## NiSb3 in Im-3
DFT-r2SCAN results
shear modulus: 39 GPa
elastic modulus: 101 GPa

## W-Mo-Tc-Al compound W6Mo4Tc3Al in P4/mmm
DFT-PBEsol results
smallest principal plasma frequency: 2.42 eV
maximum directional plasma frequency ωp,max: 4.63 eV
unscreened plasma frequency along a: 4.63 eV
ωp (E ∥ b): 4.63 eV
ωp (E ∥ c): 2.42 eV
Fermi velocity (RMS average): 3.84 10⁵ m/s

## Hf3TiNbN5 in Cm
DFT-PBEsol results
bulk modulus B: 287 GPa

## TlBa6Zr6TaO21 in R-3, temperature: 300
Boltzmann equation in r2SCAN results
mean relative phonon linewidth at 300 K (r2SCAN): 2.7 %

## Rh3Ir5Sb8Se6S2 in P1
DFT-r2SCAN results
atomic volume: 20 Å^3/atom

## ZrTiNb in P3m1
DFT-r2SCAN results
net spin moment: 0.0 μ_B/atom

## RuBe4Si in F-43m, temperature: 300
Boltzmann equation in PET-MAD, on a structure that the potential relaxed and DFT didn't results
MLIP-BTE average phonon linewidth normalized by frequency at 300 K: 0.93 %
off-diagonal share of the lattice thermal conductivity at 300 K in an MLIP-based BTE calculation: 2.14 %
four-phonon scattering rate normalized to the total rate for heat-carrying phonons at 300 K (BTE with MLP force constants): 4.5 %
mean free path above which phonons carry half of the heat at 300 K (Boltzmann transport, machine-learned potential): 31.4 nm

## cesium tetrabromogallate in Pnma
DFT-r2SCAN results
atomic volume: 39 Å^3/atom

## magnesium tin tungsten oxide Mg4SnW2O12 in R-3, temperature: 300
DFT-r2SCAN results
r2SCAN-BTE phonon thermal conductivity at 300 K, maximised over all directions: 7.40 W m-1 K-1
κL (avg., isotopically pure, 300 K, r2SCAN-BTE): 7.41 W m-1 K-1
τ_4ph⁻¹/τ_tot⁻¹ for heat-carrying modes (r2SCAN-BTE, T = 300 K): 2.9 %
phonon mean free path at 50% cumulative lattice thermal conductivity at 300 K (BTE, r2SCAN): 51.9 nm
a-axis lattice thermal conductivity at 300 K (r2SCAN, phonon BTE): 7.40 W m-1 K-1
lattice thermal conductivity along the b axis at 300 K (BTE, r2SCAN): 7.40 W m-1 K-1

## zinc beryllium telluride ZnBe2Te3 in I-4m2, temperature: 300, grain: 20
DFT-r2SCAN results
lattice contribution to the c-axis thermal conductivity at 300 K from Boltzmann transport theory at the r2SCAN level: 14.52 W m-1 K-1

## magnesium silicon arsenide in Pna2_1
DD-RSH-CAM with spin-orbit coupling results
calculated band gap: 2.1 eV
observed: MgSiAs2 (I-42d): optical gap 1.83 eV (at an unstated temperature)

## platinum carbide in Fm-3m, (110) surface
DFT-r2SCAN results
remark: perhaps lowered by a distortion
surface energy σ: 0.4 J m⁻²

## SbF2 in P-3
vdW-DF-cx results
density ρ: 3.89 g/cm³
energy above the convex hull of competing phases: 280 meV atom⁻¹
total DOS at the Fermi energy: 0.01 per eV per atom

## rock-salt ZrN in Fm-3m, spin-orbit: if heavy
DFT-r2SCAN results
ρph(300 K) along the best-conducting direction (r2SCAN, SOC-corrected where applicable): 14.45 μΩ·cm
maximum-to-minimum directional resistivity ratio from r2SCAN with any spin-orbit coupling correction: 1.00
electron-phonon resistivity at 77 K in the Ziman approximation: 1.39 μΩ·cm
phonon-limited TCR at 300 K (r2SCAN, including any SOC correction): 0.421 % per K
electron Drude lifetime τD at T = 300 K from r2SCAN, with spin–orbit correction if any: 4.3 fs
r2SCAN plasma energy including any spin-orbit correction: 8.90 eV

## cesium samarium mercury telluride CsSmHgTe3 in Cmcm
HSE06 with spin-orbit coupling where it matters, averaged at 300 K, over all directions results
remark: without spin-orbit coupling
direction-averaged hole mass from HSE06: 0.43 m₀

## cesium tin germanide Cs2SnGe in I-4c2, (100) surface
DFT-r2SCAN results
surface energy σ: 0.2 J m⁻²

## Co2GaGe in Fm-3m
DFT-r2SCAN results
density ρ: 9.17 g/cm³
energy above the convex hull of competing phases: 87 meV atom⁻¹
cohesive energy: 4.08 eV per atom
total DOS at the Fermi energy: 0.31 per eV per atom

## Li2FeRhO4 in P2/m
r2SCAN+U results
largest site-resolved magnetic moment: 3.99 Bohr magnetons
μ0M: 0.00 T
FM stabilisation energy against the most favourable competing order: -3 meV per magnetic atom

## Y2ThGe4Si8O4 in R-3m
DFT-HSE06 results
calculated direct gap Eg^dir: 1.75 eV

## Ba3Sr2Ge2N6 in C2/c
DFT-HSE06 results
calculated band gap: 2.5 eV

## zincblende GeSi
DFT-r2SCAN results
bulk modulus B: 84 GPa

## cesium lead silicide Cs2PbSi in I-42d, temperature: 300
DFT-r2SCAN results
r2SCAN-BTE phonon thermal conductivity at 300 K, maximised over all directions: 0.20 W m-1 K-1
κL (avg., isotopically pure, 300 K, r2SCAN-BTE): 0.20 W m-1 K-1
τ_4ph⁻¹/τ_tot⁻¹ for heat-carrying modes (r2SCAN-BTE, T = 300 K): 8.6 %
phonon mean free path at 50% cumulative lattice thermal conductivity at 300 K (BTE, r2SCAN): 15.7 nm
a-axis lattice thermal conductivity at 300 K (r2SCAN, phonon BTE): 0.20 W m-1 K-1
lattice thermal conductivity along the b axis at 300 K (BTE, r2SCAN): 0.20 W m-1 K-1

## Zr4CN3 in I4/mmm
DFT-PBEsol results
density ρ: 7.23 g/cm³
energy above the convex hull of competing phases: -2 meV atom⁻¹
total DOS at the Fermi energy: 0.30 per eV per atom

## Sc5Si2S3 in C2/m, (10-3) surface
DFT-r2SCAN results
work function Φ: 3.8 eV